DFT results

1. Co6AgCu in C2/m: DFT-PBEsol (remark: without LO-TO splitting) highest Γ-point phonon frequency 273 cm-1
2. ZrPt5Ag2 in I4/mmm: SevenNet-l3i5 (machine-learned potential) (remark: without LO-TO splitting) highest Γ-point phonon frequency 198 cm-1
3. Mn4Co3Ni in P4/mmm: DFT (LDA) (remark: without LO-TO splitting) highest Γ-point phonon frequency 320 cm-1
4. Co3Ag3Cu in Cm: EAM (force field) (remark: without LO-TO splitting) highest Γ-point phonon frequency 259 cm-1
5. MoMnRuZn in F-43m: MACE-MPA-0 (machine-learned potential) (remark: without LO-TO splitting) highest Γ-point phonon frequency 213 cm-1
6. MgPbSe2 in P4/mmm: WC (remark: without LO-TO splitting) highest Γ-point phonon frequency 140 cm-1
7. Ca2MgO3 in P-3m1: DFT-r2SCAN (remark: without LO-TO splitting) highest Γ-point phonon frequency 573 cm-1
8. NiFe2TiO6 in R3: rigid-ion Morse (force field) (remark: without LO-TO splitting) highest Γ-point phonon frequency 834 cm-1
9. TaNbNi in Fmmm: DFT-PBEsol (remark: without LO-TO splitting) highest Γ-point phonon frequency 334 cm-1
10. Sc2CoAgAl4 in Amm2: SevenNet-0 (machine-learned potential) (remark: without LO-TO splitting) highest Γ-point phonon frequency 379 cm-1
11. TiRhCoPb in F-43m: HISS (remark: not the ground state; without LO-TO splitting) highest Γ-point phonon frequency 218 cm-1
12. YTaN2O in Pmc21: MACE-MPA-0 (machine-learned potential) (remark: without LO-TO splitting) highest Γ-point phonon frequency 737 cm-1
13. InCr5S8 in C2/m: MACE-MPA-0 (machine-learned potential) (remark: without LO-TO splitting) highest Γ-point phonon frequency 324 cm-1
14. BaSn3S4 in Cmmm: AM05 (remark: without LO-TO splitting) highest Γ-point phonon frequency 251 cm-1
15. RhPdAs in P4/nmm: DFT-HSE06 (remark: without LO-TO splitting) highest Γ-point phonon frequency 297 cm-1
16. W4MoGe3 in I4/mcm: DFT-PBEsol (remark: without LO-TO splitting) highest Γ-point phonon frequency 332 cm-1
17. Sn4Pb4SeSTe6 in P-1: PET-MAD-S 1.6 (machine-learned potential) (remark: without LO-TO splitting) highest Γ-point phonon frequency 144 cm-1
18. CClN in Imm2: DFT (LDA) (remark: without LO-TO splitting) highest Γ-point phonon frequency 2237 cm-1 [observed: CClN (Pmmn): highest zone-centre phonon 2210 cm⁻¹ (polycrystal, 78 K, Raman)]
19. Pb3Hg2Se2Te3 in R3m: PET-OMat-S (machine-learned potential) (remark: without LO-TO splitting) highest Γ-point phonon frequency 126 cm-1
20. SrGe2Te3 in Immm: PET-OMat-S (machine-learned potential) (remark: without LO-TO splitting) highest Γ-point phonon frequency 173 cm-1
21. Pb3SnZnTe5 in R3m: PET-OMat-S (machine-learned potential) (remark: without LO-TO splitting) highest Γ-point phonon frequency 135 cm-1
22. Zn3HgS2Se2 in R3m: SevenNet-0 (machine-learned potential) (remark: without LO-TO splitting) highest Γ-point phonon frequency 288 cm-1
23. Cr3Au in Pm-3n: DFT-PBEsol (remark: without LO-TO splitting) highest Γ-point phonon frequency 254 cm-1
24. RbTl3I4 in Cmmm: DFT-PBEsol (remark: without LO-TO splitting) highest Γ-point phonon frequency 86 cm-1